DFT results

Crystal & Symmetry & System & Theory & Remark & Result & measured \\
\hline
ordered Ge0.5Sn0.5S & #38 & - & DFT (LDA) & - & lowest Γ-point phonon frequency excluding acoustic modes (imaginary reported as negative) -140.7 cm⁻¹ & - \\
Zr2NbMoC3 & #160 & - & DFT-PBEsol & - & DOS within ~0.2 eV of E_F 0.483 states/eV per atom; G_VRH 73.32 GPa; aggregate Young's modulus Y (VRH) 199.0 GPa; stiffness matrix element C11 404.7 GPa; stiffness matrix element C12 147.5 GPa; stiffness matrix element C13 143.8 GPa & - \\
Hf2TaN & #65 & - & r²SCAN+SOC & - & enthalpy of formation -0.85 eV/atom & - \\
TiIn3 & #139 & - & DFT-PBEsol & - & enthalpy of formation -0.11 eV/atom & - \\
Pt3Au2 & #164 & ε_biax = +2% in the (11-20) plane & r²SCAN+rVV10 & - & DOS within ~0.2 eV of E_F 0.866 states/eV per atom & - \\
CdHg6S7 & #160 & - & AM05 & doubtful: it includes the strain energy of another functional's geometry & enthalpy of formation -0.29 eV/atom & - \\
WNi2Au & P4/mmm & - & DFT-PBEsol & - & enthalpy of formation 0.00 eV/atom & - \\
TaIrSi & #216 & ε_biax = -2.25% in the (001) plane & WC & - & volume per atom 16.9 A^3/atom & unstrained TaIrSi (Pnma): volume = 14.64 Å³/atom (diffraction) \\
CsSrCO3F & #187 & ε_biax = +1.5% in the (11-20) plane & DD-RSH-CAM & - & computed electronic band gap 9.02 eV & - \\
RbLiMg3O4 & Cm & on the lattice of RbLiCd3O4 & DFT-HSE06 & - & lowest Γ-point phonon frequency excluding acoustic modes (imaginary reported as negative) 55.77 cm⁻¹ & - \\
HfPtSSe3 & #156 & - & HSE06+D3(BJ) & - & volume per atom 21.4 A^3/atom & - \\
La2ZnTiO6 & R-3 & - & DFT-PBEsol & - & lowest Γ-point phonon frequency excluding acoustic modes (imaginary reported as negative) -50.48 cm⁻¹; average high-frequency dielectric constant 5.716; directionally averaged long-wavelength refractive index 2.391; n_e − n_o -0.083 & - \\
NaPSe3 & C2/m & - & DFT-PBEsol & - & low-frequency dielectric constant 11.6 & - \\
Cs2CaS2O8 & #166 & - & mBJ & doubtful & harmonic average of the effective mass of holes over crystal directions 9.181 m0 & - \\
MgCdZn2S4 & Cm & - & HISS & - & computed smallest direct gap 3.577 eV & - \\
Al3PAsSb & #8 & +4.5% shear deformation between [010] and [001] & DFT-HSE06 & - & lowest Γ-point phonon frequency excluding acoustic modes (imaginary reported as negative) 54.42 cm⁻¹ & - \\